DFT results

Ag₃ClCrO₄ [P4/nmm] by r²SCAN -> pressure derivative of the band gap -59.3 meV/GPa, calculated derivative of the band gap with respect to ln V 3.98 eV, calculated change in the smallest direct energy gap per unit volumetric strain 4.03 eV, bulk modulus under hydrostatic loading 67.2 GPa
Ag2SnTe2S [Cmc21] by r²SCAN+rVV10 -> pressure derivative of the band gap 24.5 meV/GPa, calculated derivative of the band gap with respect to ln V -1.13 eV, calculated change in the smallest direct energy gap per unit volumetric strain -1.09 eV, bulk modulus under hydrostatic loading 46.2 GPa
La2NTeF [I-4m2] by r²SCAN -> pressure derivative of the band gap -24.8 meV/GPa, calculated derivative of the band gap with respect to ln V 1.65 eV, calculated change in the smallest direct energy gap per unit volumetric strain 0.34 eV, bulk modulus under hydrostatic loading 66.6 GPa
chalcopyrite-type Sb₂SnZn by r²SCAN+rVV10 -> pressure derivative of the band gap 101 meV/GPa, calculated derivative of the band gap with respect to ln V -5.06 eV, calculated change in the smallest direct energy gap per unit volumetric strain -5.06 eV, bulk modulus under hydrostatic loading 50.2 GPa; vs expt.: bulk modulus 52.6 GPa (polycrystal, from pulse-echo speeds of sound extrapolated to zero porosity)
CoFe₃O₁₆P₄ [Pm] by r²SCAN+U -> pressure derivative of the band gap -19.4 meV/GPa, calculated derivative of the band gap with respect to ln V 1.17 eV, calculated change in the smallest direct energy gap per unit volumetric strain 0.50 eV, normalized volume derivative of the magnetic moment, (V/M)(dM/dV) 0.05, bulk modulus under hydrostatic loading 60.2 GPa
AlVO4 [C2/m] by r²SCAN -> pressure derivative of the band gap -4.3 meV/GPa, calculated derivative of the band gap with respect to ln V 0.73 eV, calculated change in the smallest direct energy gap per unit volumetric strain 0.39 eV, bulk modulus under hydrostatic loading 169 GPa
LiP [P2₁/c] by r²SCAN -> pressure derivative of the band gap -40.9 meV/GPa, calculated derivative of the band gap with respect to ln V 1.74 eV, calculated change in the smallest direct energy gap per unit volumetric strain 0.94 eV, bulk modulus under hydrostatic loading 42.4 GPa
P₃Sr [C2/m] by r²SCAN -> pressure derivative of the band gap -46.2 meV/GPa, calculated derivative of the band gap with respect to ln V 2.33 eV, calculated change in the smallest direct energy gap per unit volumetric strain 2.33 eV, bulk modulus under hydrostatic loading 50.5 GPa
K3NaSi4 [P21/c] by r²SCAN -> pressure derivative of the band gap 50.2 meV/GPa, calculated derivative of the band gap with respect to ln V -0.92 eV, calculated change in the smallest direct energy gap per unit volumetric strain -0.38 eV, bulk modulus under hydrostatic loading 18.4 GPa
AgBO₄Si [I4̄] by r²SCAN -> pressure derivative of the band gap 5.0 meV/GPa, calculated derivative of the band gap with respect to ln V -0.68 eV, calculated change in the smallest direct energy gap per unit volumetric strain -1.69 eV, bulk modulus under hydrostatic loading 136 GPa
orthorhombic AlF₆Li₃ by r²SCAN -> pressure derivative of the band gap 107 meV/GPa, calculated derivative of the band gap with respect to ln V -7.11 eV, calculated change in the smallest direct energy gap per unit volumetric strain -7.11 eV, bulk modulus under hydrostatic loading 66.4 GPa
BaMg₂MnSe₄ [Cmcm] by r²SCAN+rVV10 -> pressure derivative of the band gap -42.1 meV/GPa, calculated derivative of the band gap with respect to ln V 2.19 eV, calculated change in the smallest direct energy gap per unit volumetric strain 2.87 eV, normalized volume derivative of the magnetic moment, (V/M)(dM/dV) 0.11, bulk modulus under hydrostatic loading 52.0 GPa
Ba₂PtSe [P4/mmm] by r²SCAN+rVV10 -> pressure derivative of the band gap -66.7 meV/GPa, calculated derivative of the band gap with respect to ln V 2.74 eV, calculated change in the smallest direct energy gap per unit volumetric strain 2.74 eV, bulk modulus under hydrostatic loading 41.1 GPa
Al₂Mg₃Se₆ [R3] by r²SCAN+rVV10 -> pressure derivative of the band gap 71.3 meV/GPa, calculated derivative of the band gap with respect to ln V -2.64 eV, calculated change in the smallest direct energy gap per unit volumetric strain -2.70 eV, bulk modulus under hydrostatic loading 37.1 GPa
Lu₄O₁₂Zr₃ [P1] by r²SCAN -> pressure derivative of the band gap -5.3 meV/GPa, calculated derivative of the band gap with respect to ln V 0.98 eV, calculated change in the smallest direct energy gap per unit volumetric strain -0.28 eV, bulk modulus under hydrostatic loading 185 GPa
CaSc2S4 [Pnma] by r²SCAN -> pressure derivative of the band gap -35.4 meV/GPa, calculated derivative of the band gap with respect to ln V 2.71 eV, calculated change in the smallest direct energy gap per unit volumetric strain 2.71 eV, bulk modulus under hydrostatic loading 76.5 GPa
Al₂GaN₃ [Cm] by r²SCAN -> pressure derivative of the band gap 38.9 meV/GPa, calculated derivative of the band gap with respect to ln V -8.04 eV, calculated change in the smallest direct energy gap per unit volumetric strain -8.04 eV, bulk modulus under hydrostatic loading 207 GPa
C₆H₉N₅O₄ [P1̄] by r²SCAN+rVV10 -> pressure derivative of the band gap -13.8 meV/GPa, calculated derivative of the band gap with respect to ln V 0.22 eV, calculated change in the smallest direct energy gap per unit volumetric strain -0.07 eV, bulk modulus under hydrostatic loading 15.8 GPa
MgO₈V₄ [C2] by r²SCAN+U -> pressure derivative of the band gap -28.5 meV/GPa, calculated derivative of the band gap with respect to ln V 3.74 eV, calculated change in the smallest direct energy gap per unit volumetric strain 3.02 eV, normalized volume derivative of the magnetic moment, (V/M)(dM/dV) 0.26, bulk modulus under hydrostatic loading 131 GPa
LiO₂Sm [P2₁/c] by r²SCAN (remark: 4f levels left out) -> pressure derivative of the band gap -12.0 meV/GPa, calculated derivative of the band gap with respect to ln V 1.39 eV, calculated change in the smallest direct energy gap per unit volumetric strain 1.84 eV, bulk modulus under hydrostatic loading 115 GPa
Ba2CrS4 [Pnma] by r²SCAN+rVV10 -> pressure derivative of the band gap -51.5 meV/GPa, calculated derivative of the band gap with respect to ln V 2.09 eV, normalized volume derivative of the magnetic moment, (V/M)(dM/dV) 0.18, bulk modulus under hydrostatic loading 40.6 GPa
C₆H₄BO₂Br [C2/c] by r²SCAN+rVV10 -> pressure derivative of the band gap -227 meV/GPa, calculated derivative of the band gap with respect to ln V 2.44 eV, calculated change in the smallest direct energy gap per unit volumetric strain 2.45 eV, bulk modulus under hydrostatic loading 10.7 GPa
ordered In₁.₇₅Ga₀.₂₅O₃ [C2/c] by r²SCAN -> pressure derivative of the band gap 33.5 meV/GPa, calculated derivative of the band gap with respect to ln V -5.78 eV, calculated change in the smallest direct energy gap per unit volumetric strain -5.68 eV, bulk modulus under hydrostatic loading 172 GPa
BaCoF₄ [I4/mcm] by r²SCAN+U -> pressure derivative of the band gap 3.6 meV/GPa, calculated derivative of the band gap with respect to ln V -0.21 eV, calculated change in the smallest direct energy gap per unit volumetric strain -0.21 eV, normalized volume derivative of the magnetic moment, (V/M)(dM/dV) 0.00, bulk modulus under hydrostatic loading 59.5 GPa
ordered GeTe₀.₈S₀.₂ [Imm2] by r²SCAN+rVV10 -> pressure derivative of the band gap -78.4 meV/GPa, calculated derivative of the band gap with respect to ln V 2.93 eV, calculated change in the smallest direct energy gap per unit volumetric strain 1.51 eV, bulk modulus under hydrostatic loading 37.4 GPa
johachidolite AlB₃CaO₇ by r²SCAN -> pressure derivative of the band gap 14.4 meV/GPa, calculated derivative of the band gap with respect to ln V -2.83 eV, calculated change in the smallest direct energy gap per unit volumetric strain -2.83 eV, bulk modulus under hydrostatic loading 196 GPa
C11H14O3S2 [P21] by r²SCAN+rVV10 -> pressure derivative of the band gap -207 meV/GPa, calculated derivative of the band gap with respect to ln V 2.31 eV, calculated change in the smallest direct energy gap per unit volumetric strain 2.28 eV, bulk modulus under hydrostatic loading 11.2 GPa
CaFeV(P2O7)2 [P1] by r²SCAN+U -> pressure derivative of the band gap -11.4 meV/GPa, calculated derivative of the band gap with respect to ln V 0.70 eV, calculated change in the smallest direct energy gap per unit volumetric strain 0.63 eV, normalized volume derivative of the magnetic moment, (V/M)(dM/dV) 0.03, bulk modulus under hydrostatic loading 61.6 GPa
C₄H₈Cl₂O₂Sn [P2₁/c] by r²SCAN+rVV10 -> pressure derivative of the band gap 56.4 meV/GPa, calculated derivative of the band gap with respect to ln V -0.68 eV, calculated change in the smallest direct energy gap per unit volumetric strain -0.68 eV, bulk modulus under hydrostatic loading 12.1 GPa
Na5Nd4Ge4O16F [I-4] by r²SCAN (remark: 4f levels left out) -> pressure derivative of the band gap 55.4 meV/GPa, calculated derivative of the band gap with respect to ln V -5.12 eV, calculated change in the smallest direct energy gap per unit volumetric strain -5.12 eV, bulk modulus under hydrostatic loading 92.4 GPa
C₁₃H₁₇NO₃ [P1̄] by r²SCAN+rVV10 -> pressure derivative of the band gap -102 meV/GPa, calculated derivative of the band gap with respect to ln V 1.22 eV, calculated change in the smallest direct energy gap per unit volumetric strain 0.94 eV, bulk modulus under hydrostatic loading 12.0 GPa
HgP₂ [P3̄m1] by r²SCAN+rVV10 -> pressure derivative of the band gap -134 meV/GPa, calculated derivative of the band gap with respect to ln V 3.82 eV, calculated change in the smallest direct energy gap per unit volumetric strain 2.14 eV, bulk modulus under hydrostatic loading 28.6 GPa